Calculations on the (010) facet of Cs2AgCl7 (I4/mmm) (3.8 Å film) with r²SCAN yield an electron affinity of 6.03 eV.
With PBEsol, we obtain for Hf2TaC2N (P3m1) a density of states within about 0.2 eV of the Fermi level of 0.269 states/eV per atom, a shear modulus (Hill average) of 193.6 GPa, a Young's modulus (Hill average) of 473.0 GPa, an elastic constant C11 of 531.1 GPa, an elastic constant C12 of 145.7 GPa and an elastic constant C13 of 173.3 GPa.
Calculations on the (110) facet of Ca2Ti3O8 (C2/m) (15.7 Å film) with r²SCAN yield a theoretical band gap of 3.19 eV.
Calculations on the (110) surface of ZnO (I4cm) (13.5 Å film) with HSE06 yield an electron affinity of 3.95 eV. In the lab, ZnO (P63mc) shows an electron affinity of 4.42 eV (photoemission ionisation energy minus band gap).